Computed values

r²SCAN+rVV10 run on alpha-germanium telluride (#160) finished: lattice thermal conductivity in its best direction at 300 K by the Boltzmann equation in r2SCAN = 4.61 W/(m K)
DFT-r2SCAN run on monazite-type yttrium phosphate finished: lattice thermal conductivity in its best direction at 300 K by the Boltzmann equation in r2SCAN = 3.94 W/(m K)
DFT-r2SCAN run on InZnLiP2 (#115), temperature: 300 finished: lattice thermal conductivity in its best direction at 300 K by the Boltzmann equation in r2SCAN = 9.94 W/(m K), mean lattice thermal conductivity with one isotope of each element at 300 K by the Boltzmann equation in r2SCAN = 9.01 W/(m K), share of the heat-carrying phonons' scattering that is by four-phonon collisions at 300 K by the Boltzmann equation in r2SCAN = 9.1 %, free path beyond which half of the heat is carried at 300 K by the Boltzmann equation in r2SCAN = 120.3 nm, lattice thermal conductivity along a at 300 K by the Boltzmann equation in r2SCAN = 9.94 W/(m K), lattice thermal conductivity along b at 300 K by the Boltzmann equation in r2SCAN = 9.94 W/(m K)
r²SCAN+rVV10 run on NbCs3Te4 (#62), temperature: 300 finished: lattice thermal conductivity in its best direction at 300 K by the Boltzmann equation in r2SCAN = 0.19 W/(m K), mean lattice thermal conductivity with one isotope of each element at 300 K by the Boltzmann equation in r2SCAN = 0.18 W/(m K), share of the heat-carrying phonons' scattering that is by four-phonon collisions at 300 K by the Boltzmann equation in r2SCAN = 22.2 %, free path beyond which half of the heat is carried at 300 K by the Boltzmann equation in r2SCAN = 2.9 nm, lattice thermal conductivity along a at 300 K by the Boltzmann equation in r2SCAN = 0.17 W/(m K), lattice thermal conductivity along b at 300 K by the Boltzmann equation in r2SCAN = 0.19 W/(m K)
r²SCAN+rVV10 run on delta-GeS2 (I41/acd) finished: lattice thermal conductivity in its best direction at 300 K by the Boltzmann equation in r2SCAN = 2.28 W/(m K)
DFT-r2SCAN run on K8Ni3H12Br2 (Pm-3m), temperature: 300 finished: lattice thermal conductivity in its best direction at 300 K by the Boltzmann equation in r2SCAN = 1.23 W/(m K), mean lattice thermal conductivity with one isotope of each element at 300 K by the Boltzmann equation in r2SCAN = 1.24 W/(m K), share of the heat-carrying phonons' scattering that is by four-phonon collisions at 300 K by the Boltzmann equation in r2SCAN = 17.0 %, free path beyond which half of the heat is carried at 300 K by the Boltzmann equation in r2SCAN = 9.0 nm, lattice thermal conductivity along a at 300 K by the Boltzmann equation in r2SCAN = 1.23 W/(m K), lattice thermal conductivity along b at 300 K by the Boltzmann equation in r2SCAN = 1.23 W/(m K)
DFT-r2SCAN run on germanium dioxide (#141), temperature: 300, grain: 20 finished: lattice thermal conductivity in its best direction at 300 K by the Boltzmann equation in r2SCAN = 38.34 W/(m K), mean lattice thermal conductivity with one isotope of each element at 300 K by the Boltzmann equation in r2SCAN = 37.74 W/(m K), share of the heat-carrying phonons' scattering that is by four-phonon collisions at 300 K by the Boltzmann equation in r2SCAN = 3.7 %, free path beyond which half of the heat is carried at 300 K by the Boltzmann equation in r2SCAN = 93.7 nm, lattice thermal conductivity along a at 300 K by the Boltzmann equation in r2SCAN = 38.34 W/(m K), lattice thermal conductivity along b at 300 K by the Boltzmann equation in r2SCAN = 38.34 W/(m K); vs experimental value: GeO2 (P42/mnm): thermal conductivity 52.9 W/(m K) (film, 1100 nm, along c, 300 K, time-domain thermoreflectance)
r²SCAN+rVV10 run on CdCs2Te2 (#72), temperature: 300 finished: lattice thermal conductivity in its best direction at 300 K by the Boltzmann equation in r2SCAN = 0.96 W/(m K), mean lattice thermal conductivity with one isotope of each element at 300 K by the Boltzmann equation in r2SCAN = 0.63 W/(m K), share of the heat-carrying phonons' scattering that is by four-phonon collisions at 300 K by the Boltzmann equation in r2SCAN = 12.0 %, free path beyond which half of the heat is carried at 300 K by the Boltzmann equation in r2SCAN = 12.6 nm, lattice thermal conductivity along a at 300 K by the Boltzmann equation in r2SCAN = 0.51 W/(m K), lattice thermal conductivity along b at 300 K by the Boltzmann equation in r2SCAN = 0.41 W/(m K)
r²SCAN+rVV10 run on Be4GeTe5 (#156), temperature: 300 finished: lattice thermal conductivity in its best direction at 300 K by the Boltzmann equation in r2SCAN = 12.60 W/(m K), mean lattice thermal conductivity with one isotope of each element at 300 K by the Boltzmann equation in r2SCAN = 11.16 W/(m K), share of the heat-carrying phonons' scattering that is by four-phonon collisions at 300 K by the Boltzmann equation in r2SCAN = 14.3 %, free path beyond which half of the heat is carried at 300 K by the Boltzmann equation in r2SCAN = 41.5 nm, lattice thermal conductivity along a at 300 K by the Boltzmann equation in r2SCAN = 12.60 W/(m K), lattice thermal conductivity along b at 300 K by the Boltzmann equation in r2SCAN = 12.60 W/(m K)
DFT-r2SCAN run on Co2Al4O9 (P-3) finished: lattice thermal conductivity in its best direction at 300 K by the Boltzmann equation in r2SCAN = 32.53 W/(m K)
DFT-r2SCAN run on Ta3ScS6 (#193), temperature: 300 (remark: without scattering by electrons) finished: lattice thermal conductivity in its best direction at 300 K by the Boltzmann equation in r2SCAN = 29.75 W/(m K), mean lattice thermal conductivity with one isotope of each element at 300 K by the Boltzmann equation in r2SCAN = 22.65 W/(m K), lattice thermal conductivity along a at 300 K by the Boltzmann equation in r2SCAN = 29.75 W/(m K), lattice thermal conductivity along b at 300 K by the Boltzmann equation in r2SCAN = 29.75 W/(m K), lattice thermal conductivity along c at 300 K by the Boltzmann equation in r2SCAN = 8.10 W/(m K)
DFT-r2SCAN run on Al4GaN5 (#160), temperature: 300, grain: 20 finished: lattice thermal conductivity in its best direction at 300 K by the Boltzmann equation in r2SCAN = 190.89 W/(m K), mean lattice thermal conductivity with one isotope of each element at 300 K by the Boltzmann equation in r2SCAN = 153.28 W/(m K), share of the heat-carrying phonons' scattering that is by four-phonon collisions at 300 K by the Boltzmann equation in r2SCAN = 2.0 %, free path beyond which half of the heat is carried at 300 K by the Boltzmann equation in r2SCAN = 193.1 nm, lattice thermal conductivity along a at 300 K by the Boltzmann equation in r2SCAN = 190.89 W/(m K), lattice thermal conductivity along b at 300 K by the Boltzmann equation in r2SCAN = 190.89 W/(m K)